{"compound": "SrPdFeAl5", "space_group": "Imm2", "method": "r2SCAN", "bulk modulus B [GPa]": 74}
{"compound": "TiAg2S3", "space_group": "#36", "method": "PBEsol+DMFT", "max. long-lived d moment (PM state) [μ_B]": 0.000, "largest unscreened (instantaneous) d-shell local moment [μ_B]": 1.486}
{"compound": "wurtzite ZnS", "system": "initially wurtzite", "method": "PBEsol", "remark": "without LO-TO splitting", "highest Γ-point phonon frequency [cm^-1]": 337, "measured": "ZnS (F-43m): highest zone-centre phonon = 278 cm⁻¹ (at 16 K, by Raman scattering)"}
{"compound": "tungsten bronze Nb5LaK2O15", "system": "-1.2% (001) biaxial strain", "method": "BEEF-vdW", "average electron effective mass [m_0]": 0.76}
{"compound": "Ga4SeS3", "space_group": "#8", "method": "r2SCAN+D3(BJ)", "average electron effective mass [m_0]": 0.20}
{"compound": "In2PdAgZr2Mg2", "space_group": "#115", "method": "LDA", "density of electronic states g(E) within roughly 0.2 eV on either side of the Fermi level [states/eV per atom]": 0.419}
{"compound": "InFeMn6O2", "space_group": "#225", "method": "HSE06", "magnetic moment [μB/atom]": 2.72}
{"compound": "RhPt3Pd2", "space_group": "P4/mmm", "method": "MACE-MPA-0 (machine-learned potential)", "bulk modulus B [GPa]": 218}
{"compound": "HgI", "space_group": "#139", "system": "-3% (001) biaxial strain", "method": "HSE06+D3", "average volume per atom [Å3/atom]": 35.2, "measured": "unstrained HgI (I4/mmm): volume = 34.92 Å³/atom (150 K, diffraction)"}
{"compound": "V2Ca3O7", "space_group": "#139", "method": "r2SCAN+rVV10", "remark": "doubtful: it includes the strain energy of another functional's geometry", "E_form [eV per atom]": -3.11}
{"compound": "Nb2Y2CSi2", "space_group": "#12", "method": "r2SCAN", "ρ_calc [g/cm³]": 5.439, "⟨dNN⟩ [angstrom]": 2.343, "cell length a [angstrom]": 11.46, "lattice constant b [angstrom]": 3.892, "cell length c [angstrom]": 7.222, "conventional unit-cell parameter β [deg]": 125.1}
{"compound": "SrClI", "space_group": "#12", "method": "DSH", "calculated smallest direct gap [eV]": 6.775}
{"compound": "Rh2CrCa", "space_group": "#123", "system": "P = 9 GPa", "method": "r2SCAN", "density of electronic states g(E) within roughly 0.2 eV on either side of the Fermi level [states/eV per atom]": 0.615, "average Fermi velocity [10⁵ m/s]": 4.279, "electron spin polarization in an energy window around EF [%]": 28.29, "maximum local spin moment [μ_B]": 2.534, "orbital magnetic moment of the most magnetic element [μ_B]": 0.012}
{"compound": "In4TeS3", "space_group": "#12", "system": "Cm chemical order, 50% hetero-pairs", "method": "r2SCAN", "average electron effective mass [m_0]": 0.37}
{"compound": "C14H10P2", "space_group": "#14", "method": "rVV10", "E_form [eV per atom]": -0.01}
{"compound": "TaTiAlO6", "space_group": "#102", "method": "TM", "calculated energy band gap [eV]": 2.11}
{"compound": "Bi3S4", "space_group": "#166", "system": "+1.6% (0001) biaxial strain", "method": "HISS", "density of electronic states g(E) within roughly 0.2 eV on either side of the Fermi level [states/eV per atom]": 0.292}
{"compound": "Lu2YAs3", "space_group": "#139", "method": "r2SCAN", "average volume per atom [Å3/atom]": 23.6}
{"compound": "open-framework Si (Si24)", "method": "SCC-DFTB (tight binding)", "average volume per atom [Å3/atom]": 22.0, "measured": "Si (Fd-3m): volume = 20.02 Å³/atom (diffraction)"}
{"compound": "Pt7Cr", "space_group": "#139", "method": "PBEsol", "density of electronic states g(E) within roughly 0.2 eV on either side of the Fermi level [states/eV per atom]": 1.332, "electron spin polarization in an energy window around EF [%]": 35.45, "maximum local spin moment [μ_B]": 2.409}
{"compound": "RhAsS", "space_group": "Pmn21", "method": "PET-OMat-S (machine-learned potential)", "average volume per atom [Å3/atom]": 17.2}
{"compound": "SnSb3", "space_group": "#166", "system": "uniaxially strained by -2% along [11-20]", "method": "TASK", "density of electronic states g(E) within roughly 0.2 eV on either side of the Fermi level [states/eV per atom]": 0.258}
{"compound": "MoVP2", "space_group": "#194", "method": "HSE06", "density of electronic states g(E) within roughly 0.4 eV on either side of the Fermi level [states/eV per atom]": 0.405}
{"compound": "PbCo2Ce2GeH2", "space_group": "#99", "method": "SevenNet-l3i5 (machine-learned potential)", "Hill-averaged shear modulus GH [GPa]": 17.01, "E_Hill [GPa]": 47.17, "C11 [GPa]": 116.7, "C12 [GPa]": 66.10, "C13 [GPa]": 59.68, "C33 [GPa]": 65.34}
{"compound": "Pd2TeSeS2", "space_group": "P1", "system": "+1% biaxial strain in the (001) plane", "method": "mBEEF", "calculated energy band gap [eV]": 0.48}
{"compound": "Gd3Cd7", "space_group": "Cmmm", "method": "r2SCAN", "average volume per atom [Å3/atom]": 23.9}
{"compound": "Sn3PdRh2La2", "space_group": "#38", "method": "PBEsol", "E_form [eV per atom]": -0.78}
{"compound": "Cu3NaSe2", "space_group": "#166", "method": "PET-OMat-S (machine-learned potential)", "remark": "without LO-TO splitting", "highest Γ-point phonon frequency [cm^-1]": 201}
{"compound": "C4H7I2NS2", "space_group": "#9", "system": "P = 5 GPa", "method": "rVV10", "lowest optical phonon frequency at Γ (imaginary shown as negative) [cm^-1]": 47.42}
{"compound": "Sn2PbCaO6", "space_group": "#123", "method": "SevenNet-l3i5 (machine-learned potential)", "bulk modulus B [GPa]": 145}
{"compound": "In4Bi", "space_group": "Cmce", "method": "PBEsol", "calculated energy band gap [eV]": 0.00}
{"compound": "AlIn5N3Sb3", "space_group": "#38", "method": "HSE06", "calculated energy band gap [eV]": 0.00}